Computed values

Calculations on tetragonal barium metatitanate with PBEsol yield a lowest zone-center optical phonon frequency (negative if imaginary) of -106.8 cm⁻¹, a mean high-frequency relative permittivity of 6.288 and an isotropically averaged refractive index n(λ → ∞) of 2.508. In the lab, it shows an electronic permittivity of 5.8 (from n squared) and a refractive index of 2.365 (at 546 nm). With PBE, we obtain for Ge1 Mn1 Ni1 Pd1 [F-43m, no. 216] a density of electronic states g(E) within roughly 0.2 eV on either side of the Fermi level of 0.581 states/eV per atom, an avg. Fermi velocity vF of 4.800 10⁵ m/s, a degree of spin polarisation around EF of -17.23 % and a maximum local spin moment of 3.664 μB. With HSE06, we obtain for Pb2TiHfO6 [P4/mmm] a calculated min. direct gap of 3.599 eV. With PBE+D3(BJ), we obtain for niobium(IV) sulfide [P-3m1, no. 164] an average volume per atom of 18 A^3/atom. With r2SCAN+D4, we obtain for Sb2Te3 [R-3m] (+2% biaxial strain in the (0001) plane, other dimensions held) a strain energy per atom of 7.251 meV/atom and an average of the two in-plane principal stresses (tension taken as positive) of 1.736 GPa. With PBE, we obtain for K1 O6 Sc1 Sn2 [Pmm2, no. 25] a D_calc of 4.931 g cm⁻³, a mean nearest-neighbour distance of 2.097 Å, an a of 3.450 Å, a cell length b of 7.819 Å, a c of 5.212 Å and an average of the 5 shortest interatomic distances from the Sn site of 2.041 Å. Calculations on PHF2 [P212121] (+2% biaxial strain in the (001) plane, other dimensions held) with rev-vdW-DF2 (remark: doubtful) yield an orientationally averaged effective hole mass (harmonic average) of 1.779 m₀. With PBE, we obtain for 2H-carborundum (+0.5% isotropic strain within the (0001) plane) a strain energy per atom of 0.921 meV/atom and an average of the two in-plane principal stresses (tension taken as positive) of 2.866 GPa. With r²SCAN, we obtain for In3Te2S [P-3m1] (-0.75% biaxial strain in the (0001) plane) a lattice strain perpendicular to the (0001) planes of 0.948 %. With PBE, we obtain for Co5 Pd3 [P-6m2, no. 187] (uniaxial strain ∥ [0001]: +1%) an average volume per atom of 13 A^3/atom. With PBEsol, we obtain for Ge2 Mg1 O6 Zn1 [R3, no. 146] a compression modulus of 179 GPa. With RPBE, we obtain for Pb1 Se2 Zn1 [R-3m, no. 166] (remark: doubtful: it includes the strain energy of another functional's geometry) a formation enthalpy of -0.4 eV/atom. With HSE06@PBE, we obtain for Pb3 S2 Se1 [Immm, no. 71] a calculated min. direct gap of 0.602 eV. Calculations on Mo1 Ru1 Si1 [F-43m, no. 216] with SevenNet-l3i5 (machine-learned potential) yield an average volume per atom of 16 A^3/atom. With PBEsol, we obtain for Au1 Pd2 [P63/mmc, no. 194] (P = 6 GPa) a density of electronic states g(E) within roughly 0.2 eV on either side of the Fermi level of 1.327 states/eV per atom. Calculations on LaY3Co4Si4 [P4mm] with PBE yield an average volume per atom of 18 A^3/atom. Calculations on cubic cobaltous oxide [Fm-3m, no. 225] with vdW-DF-cx (remark: not the ground state) yield a density of electronic states g(E) within roughly 0.2 eV on either side of the Fermi level of 2.045 states/eV per atom, an avg. Fermi velocity vF of 1.361 10⁵ m/s, a degree of spin polarisation around EF of -68.28 %, a single-crystal elastic constant C11 of 218.7 GPa, a single-crystal elastic constant C12 of 134.2 GPa and a single-crystal elastic constant C44 of -43.72 GPa. Measurements on it find a C11 of 255.6 GPa, a C12 of 146.99 GPa (single crystal, 298 K) and a C44 of 83 GPa (rock salt, single crystal). With PBE, we obtain for a sheet of MnBi2S2Te2 (remark: doubtful) an ionization energy of 4.4 eV. With HSE06, we obtain for I6 Rb1 Sn2 Tl1 [P4/mmm, no. 123] (fixed CsRbSn2I6 cell) a calculated E_gap of 1.0 eV. Calculations on Se3 Te1 W2 [P3m1, no. 156] (P3m1 atomic arrangement with 24% mixed pairs) with HSE06@PBE yield a calculated E_gap of 1.1 eV. With PBEsol, we obtain for Co1 Fe4 Pt5 [P4/mmm, no. 123] (-2.25% strain along [100], no Poisson relaxation) a magnetic moment per atom of 1.5 μB per atom. With PBE, we obtain for chalcopyrite silver aluminum ditelluride (+0.75% isotropic strain within the (001) plane) an orientationally averaged effective hole mass (harmonic average) of 0.246 m₀, a strain energy per atom of 0.496 meV/atom and an average of the two in-plane principal stresses (tension taken as positive) of 0.336 GPa. With PBE, we obtain for Cu1 Li2 Na1 Se4 Ti1 [P-42m, no. 111] (P = 2 GPa) a volume strain εV of -6.380 %. With PBEsol, we obtain for RuPdNi2Ge4 [Pm] (-2.25% biaxial strain in the (001) plane, other dimensions held) a mean nearest-neighbour distance of 2.370 Å, a distance from nickel to the closest atom in its first coordination shell of 2.372 Å and a d_max from Ni to its first coordination shell of 2.569 Å.